Calculated properties

rhombohedral Al2Cu5Ni (#166), under biaxial strain of -3% in the (11-20) plane by revTPSS -> density of states within about 0.2 eV of the Fermi level 0.303 states/eV per atom
In2Ga2P3As (R3m), +3% uniaxial strain along [0001] by r2SCAN -> lattice constant a 4.022 Å, lattice constant c 41.13 Å, density 4.642 g/cm³, mean distance to the nearest neighbour 2.476 Å, shortest distance from Ga to its first shell of neighbours 2.407 Å, longest distance from Ga to its first shell of neighbours 2.483 Å
tetragonal Zn2MgO3 (#119), under biaxial strain of +1% in the (100) plane by PBEsol -> volume 12 Å³ per atom
trigonal LuLaO3 (#156) by MACE-MPA-0 (machine-learned potential) -> elastic constant C11 177.8 GPa, elastic constant C12 144.5 GPa, elastic constant C13 87.78 GPa, elastic constant C33 150.1 GPa, elastic constant C44 63.19 GPa
trigonal ReSnS2Se2 (#156) by PBE -> density of states within about 0.2 eV of the Fermi level 0.409 states/eV per atom, spin polarisation near the Fermi level 62.05 %, largest spin moment on one atom 0.938 μB
monoclinic Cd2Mg (#12), (001) plane strained biaxially by +2%, remaining dimensions unchanged by r2SCAN -> density of states within about 0.2 eV of the Fermi level 0.277 states/eV per atom
tetragonal MnCuRbS2 (#119) by PBE -> lattice constant a 4.000 Å, lattice constant c 13.84 Å, density 4.022 g/cm³, mean distance to the nearest neighbour 2.643 Å, shortest distance from S to its first shell of neighbours 2.425 Å, longest distance from S to its first shell of neighbours 2.425 Å
D022 TaNi3 (I4/mmm), at 6 GPa by PET-OMat-S (machine-learned potential) -> volume 12 Å³ per atom; vs experiment: TaNi3 (I4/mmm) at ambient pressure: volume = 12.26 Å³/atom (diffraction)
tetragonal Cu2YGe2 (#139) by PET-OMat-S (machine-learned potential) -> volume 17 Å³ per atom
monoclinic ordered Mg0.5Zn0.5O (#8) by PET-MAD-S 1.6 (machine-learned potential) -> volume 12 Å³ per atom
hexagonal Al3Nb2Sc2 (#191) by PBEsol -> volume 18 Å³ per atom
AgCuAu2Sn2 (Cmcm) by PET-OMat-S (machine-learned potential) -> formation energy -0.1 eV per atom
trigonal CrLaTeO6 (#163) by PBEsol -> volume 13 Å³ per atom
ZrTiO4 (P21) by r2SCAN+rVV10 (remark: doubtful: it includes the strain energy of another functional's geometry) -> formation energy -3.6 eV per atom; vs experiment: ZrTiO4 (orthorhombic alpha-PbO2 type, disordered, Pbcn): formation enthalpy = -2015 kJ/mol (powder, 298 K, oxide-melt solution calorimetry with tabulated oxide enthalpies)
monoclinic IrTaO4 (#14) by MACE-MPA-0 (machine-learned potential) -> shear modulus (Hill average) 91.30 GPa, Young's modulus (Hill average) 245.4 GPa
Cu2AuAl (Fm-3m), at 2.5 GPa by EAM (force field) -> volume 14 Å³ per atom
hexagonal SnHgAu2 (#187), at 2 gigapascals by LDA -> density of states within about 0.4 eV of the Fermi level 0.350 states/eV per atom
rhombohedral ScLaB2S6 (#148) by AM05 -> hole mass (harmonic mean over directions) 0.684 m_e
In2SeS, sheet by PET-OMat-S (machine-learned potential) -> formation energy -0.5 eV per atom
TiYAl2O6 (P-3m1), +6.75% shear strain between [1-100] and [0001] by WC (remark: doubtful: the average over energy may be far from the value at the Fermi level itself, and can even change the other way) -> density of states within about 0.2 eV of the Fermi level 0.269 states/eV per atom
trigonal ordered MoSe1.5Te0.5 (#156) by rSCAN (remark: doubtful: it includes the strain energy of another functional's geometry) -> formation energy -0.6 eV per atom
hexagonal ReMo3S8 (#187), under biaxial strain of +3% in the (0001) plane by PBE+D3(BJ) -> lattice constant a 3.242 Å, lattice constant c 23.74 Å, density 5.611 g/cm³, mean distance to the nearest neighbour 2.413 Å, shortest distance from Re to its first shell of neighbours 2.389 Å, longest distance from Re to its first shell of neighbours 2.389 Å
rhombohedral ordered AlTe0.5Se0.5 (#160) by HSE06@PBE -> calculated band gap 1.4 eV
orthorhombic AlFe2O4 (#74) by PBEsol (remark: not the ground state; doubtful: the run may have ended in a false, metastable or unconverged electronic or spin state) -> density of states within about 0.4 eV of the Fermi level 0.694 states/eV per atom, spin polarisation near the Fermi level -59.57 %, largest spin moment on one atom 3.837 μB
cubic InTlK2 (#216), under uniaxial strain of -2.4% in the [110] direction, other dimensions fixed by PBE -> mean distance to the nearest neighbour 3.481 Å, shortest distance from K to its first shell of neighbours 3.504 Å, longest distance from K to its first shell of neighbours 3.542 Å
orthorhombic W2TaAg (#35) by r2SCAN -> density of states within about 0.2 eV of the Fermi level 0.548 states/eV per atom, mean Fermi velocity 5.058 10⁵ m/s
monoclinic ordered Cd0.75Zn0.25Se0.5Te0.5 (#8), -1% strain applied along the [001] axis by PBE -> hole mass (harmonic mean over directions) 0.137 m_e, energy relative to the unstrained cell 0.482 meV/atom, uniaxial stress, positive in tension -0.426 GPa
Al2InGa3As6 (P31m), +1.6% biaxial strain in the (0001) plane by r2SCAN -> hole mass (harmonic mean over directions) 0.173 m_e, energy relative to the unstrained cell 6.017 meV/atom, mean in-plane stress, positive in tension 2.474 GPa
trigonal TaWSTe3 (#156), at 2 gigapascals by LDA+SOC -> density of states within about 0.2 eV of the Fermi level 0.602 states/eV per atom
tetragonal Al2NiCo (#123), at 16 gigapascals by MACE-MPA-0 (machine-learned potential) (remark: without LO-TO splitting) -> highest zone-center phonon 443 cm⁻¹
trigonal ordered W0.5Mo0.5S0.5Te1.5 (#156) by rev-vdW-DF2 -> formation energy -0.3 eV per atom
tetragonal Zr3Pb2CaO9 (#99), at the lattice parameters of CaPb2Ti3O9 by PBEsol -> electron effective mass 0.44 electron masses